Task: estimate the DFT-r2SCAN result for B₃Ca₄LaO₁₀ (Cm, no. 8) (at 10 GPa).
Answer: a-axis lattice constant 7.937 Å, length of lattice vector b 15.59 Å, lattice constant c 3.533 Å, theoretical density 3.810 g/cm^3, mean nearest-neighbour (NN) spacing 1.656 Å and shortest Ca nearest-neighbour distance 2.211 Å
In experiments on B3Ca4LaO10 (Cm), a = 8.168, b = 16.081, c = 3.63 Å (X-ray diffraction, on the paper's own axes).

Task: estimate the MACE-MPA-0 (machine-learned potential) result for C₄NbSi₃ (P3m1, no. 156).
Answer: elastic stiffness c44 71.80 GPa, νH 0.271, vL (polycrystal) 8.525 km s⁻¹, transverse wave speed cT in a polycrystalline solid 4.780 km s⁻¹ and elastic Debye temperature θD 700.9 K

Q: What does DFT-PBEsol give for Co₂Cu₅Ni (I4/mmm, no. 139)?
A: The mean density of states in a window of roughly ±0.4 eV centred on EF is 1.193 states/eV per atom, the spin polarisation near the Fermi level is -70.68 %, the Voigt–Reuss–Hill shear modulus is 63.66 GPa, the polycrystalline Young's modulus (Hill) is 171.5 GPa, the ω_max(Γ) of the simulation cell is 288.1 cm-1 and the largest on-site spin moment is 1.443 μB.

Task: estimate the DFT-r2SCAN result for CaSn₂Te₃ (Immm, no. 71).
Answer: volume per atom 32.7 Å³ per atom

Task: estimate the PET-OMat-S (machine-learned potential) result for CdMgP₂Sb₂Si₂ (C2, no. 5).
Answer: Voigt–Reuss–Hill shear modulus 26.19 GPa, polycrystalline Young's modulus (Hill) 67.43 GPa, ω_max(Γ) of the simulation cell 418.9 cm-1, enthalpy of mixing ΔH_mix from the I4̄ end members MgCdSi₂P₄ and MgCdSi₂Sb₄ 47.11 meV/atom, νH 0.287 and vL (polycrystal) 4.674 km s⁻¹

Task: estimate the DFT-PBEsol result for RbKSeS (P3m1).
Answer: low-frequency dielectric constant 6.2

Task: estimate the QSGW result for 1T-hafnium disulfide (-0.75% biaxial strain parallel to (0001)).
Answer: calculated direct gap Eg,dir 3.201 eV

Task: estimate the DFT-PBEsol result for BaMg2O3 (P-3m1).
Answer: volume per atom 12.7 Å³ per atom

Task: estimate the DFT-HSE06 result for ordered CdS₀.₇₅Te₀.₂₅ (Cm, no. 8) (-1% [100] uniaxial strain).
Answer: calculated Eg 1.33 eV

Task: estimate the PET-MAD-S 1.6+D3(BJ) (machine-learned potential) result for CdP₂Rb₂Zn (P6̄m2, no. 187).
Answer: lowest Γ-point phonon frequency excluding acoustic modes (imaginary reported as negative) 53.66 cm-1

Q: What does DFT (LDA) give for AgInSb (Fmmm, no. 69)?
A: The mean density of states in a window of roughly ±0.2 eV centred on EF is 0.426 states/eV per atom.

Task: estimate the sX-LDA result for Ga₃O₇V (R3m, no. 160) (+2% (112̄0) biaxial strain, out-of-plane dimension fixed).
Answer: calculated direct gap Eg,dir 4.928 eV

Q: What does MACE-MPA-0 (machine-learned potential) give for La₃O₂S (P3̄m1, no. 164)?
A: The lowest Γ-point phonon frequency excluding acoustic modes (imaginary reported as negative) is 80.46 cm-1.

Task: estimate the DFT (LDA) result for AsCuGaZn₄ (P4/mmm, no. 123) (remark: doubtful: it includes the strain energy of another functional's geometry).
Answer: E_f 0.09 eV atom⁻¹

Q: What does WC give for AlMgSn₂Y (P3m1, no. 156) (keeping the MgYAlGe₂ lattice)?
A: The mean density of states in a window of roughly ±0.2 eV centred on EF is 0.193 states/eV per atom.

Q: What does PET-MAD-S 1.6 (machine-learned potential) give for Cl₆Cs₂GaLi (Fm3̄m, no. 225) (at 1 GPa)?
A: The volume per atom is 25.1 Å³ per atom.

Q: What does DFT-HSE06 give for ordered Mg₀.₅Cd₀.₅O (I4̄2d, no. 122) (remark: doubtful: it includes the strain energy of another functional's geometry)?
A: The E_f is -1.88 eV atom⁻¹.

Q: What does DFT-HSE06 give for WC-type MoN (P-6m2)?
A: The mean density of states in a window of roughly ±0.2 eV centred on EF is 0.439 states/eV per atom and the average Fermi velocity is 7.770 10⁵ m/s.

Task: estimate the DFT-PBEsol result for anticotunnite magnesium germanide.
Answer: mean density of states in a window of roughly ±0.4 eV centred on EF 0.220 states/eV per atom, Voigt–Reuss–Hill shear modulus 24.99 GPa, polycrystalline Young's modulus (Hill) 65.15 GPa, E − E(Fm3̄m) 43.55 meV/atom, νH 0.303 and vL (polycrystal) 5.119 km s⁻¹
Experiment gives Mg2Ge (Fm-3m) a shear modulus of 46.9 GPa (single crystal, isotropic average of measured single-crystal elastic constants).

Q: What does DFT-PBEsol give for Li₂Nb₃O₁₆Ta₃ (C2, no. 5)?
A: The E_f is -2.76 eV atom⁻¹.

Task: estimate the vdW-DF-C09 result for Ca₂IrLa₂ (P4/mmm, no. 123).
Answer: lowest Γ-point phonon frequency excluding acoustic modes (imaginary reported as negative) 60.15 cm-1

Task: estimate the vdW-DF3-opt1 result for Be₂P₄SiSn (I4̄, no. 82).
Answer: hole effective mass (harmonic mean over directions) 0.261 m₀

Task: estimate the r²SCAN+rVV10 result for CdHg₃Se₅Zn (Imm2, no. 44) (at 2 GPa).
Answer: volume per atom 26.6 Å³ per atom

Task: estimate the optPBE-vdW result for Al₂Pd (I4/mmm, no. 139).
Answer: E_f -0.57 eV atom⁻¹

Q: What does PBEsol+SOC give for ordered In₀.₂₅Al₀.₇₅Bi (P3m1, no. 156)?
A: The calculated Eg is 0.00 eV.

Q: What does DFT (LDA) give for HfMoS₃Te (P3m1, no. 156)?
A: The calculated Eg is 0.00 eV.

Task: estimate the DFT-HSE06 result for AlB4N5 (R3m) (+0.5% biaxial strain in the (0001) plane).
Answer: calculated Eg 4.31 eV

Q: What does DFT-PBEsol give for Sr4AsP11 (P1)?
A: The volume per atom is 22.7 Å³ per atom.

Q: What does optB88-vdW give for AlCaPdSi₂ (I4̄m2, no. 119)?
A: The lowest Γ-point phonon frequency excluding acoustic modes (imaginary reported as negative) is 68.79 cm-1.

Q: What does DFT-PBEsol give for CNZr₂ (Pmma, no. 51)?
A: The calculated Eg is 0.00 eV.

Task: estimate the DFT-r2SCAN result for N₂Nb₂RuTi (Imm2, no. 44).
Answer: λ 0.416 and mean free path of electrons at 300 K 3.444 nm

Task: estimate the rev-vdW-DF2 result for W3VCN (Imm2) (+3% biaxial strain in the (010) plane).
Answer: mean density of states in a window of roughly ±0.2 eV centred on EF 0.438 states/eV per atom